Calculated properties

| formula | space group | case | method | remark | result | experiment |
|---|---|---|---|---|---|---|
| V2CSn | Ama2 | - | r2SCAN | - | V/N 16.1 A^3/atom | - |
| cubic TiS2 | - | - | PET-MAD-S 1.6 (machine-learned potential) | - | V/N 19.6 A^3/atom | TiS2 (C2/m): volume = 39.12 Å³/atom (diffraction) |
| Nb8Cd | I4/mmm | - | PBEsol | without LO-TO splitting | highest-frequency Γ mode without LO–TO splitting 233 cm⁻¹ | - |
| Ga4N3P | R3m | - | PBEsol | - | E_f -0.37 eV per atom | - |
| B7NP6 | R3m | - | r2SCAN | - | hole eff. mass (directional harmonic avg.) 0.357 m_e | - |
| Hg2MgSeTe2 | P3m1 | - | r2SCAN | - | crystallographic density D_x 6.474 g/cm^3; mean nearest-neighbor separation 2.747 Å; a-axis lattice constant 4.518 Å; lattice parameter c 11.02 Å; average nearest-neighbor distance at the 4-coordinate Mg site 2.709 Å | - |
| Co2WSi2 | I4/mmm | - | PET-OMat-S (machine-learned potential) | - | minimum optical phonon frequency ω_min at the Γ point (imaginary modes negative) 93.04 cm⁻¹ | - |
| Mn4GaAlN2 | P-6m2 | - | optPBE-vdW | - | magnetic moment 0.83 μB/atom | - |
| ZnAl4As4S | R3m | - | HSE06 | - | effective mass of electrons 0.33 m_e | - |
| GaS | Fm-3m | on the lattice of GaSe | MS-B86bl | - | density of states N(E) averaged over approximately E_F ± 0.2 eV 0.503 states/eV per atom; average Fermi velocity 7.389 10⁵ m/s | - |
| LaCu2BiS4 | P2/m | - | MACE-MPA-0 (machine-learned potential) | - | minimum optical phonon frequency ω_min at the Γ point (imaginary modes negative) -62.65 cm⁻¹ | - |
| SmAgTe2 | R-3m | - | PBEsol+SOC | - | magnetic moment 1.29 μB/atom | - |
| GeTiO3 | P4mm | under 4 GPa pressure | PBEsol | - | V/N 11.7 A^3/atom | - |
| TaNb2Cr2N5 | Imm2 | under 10 GPa pressure | r2SCAN | - | V/N 9.8 A^3/atom | - |
| ordered ZnSe0.8Te0.2 | P3m1 | - | Stillinger-Weber (force field) | - | minimum optical phonon frequency ω_min at the Γ point (imaginary modes negative) 20.94 cm⁻¹ | - |
| Pt2Au3 | I4/mmm | - | r2SCAN | - | compression modulus 195 GPa | - |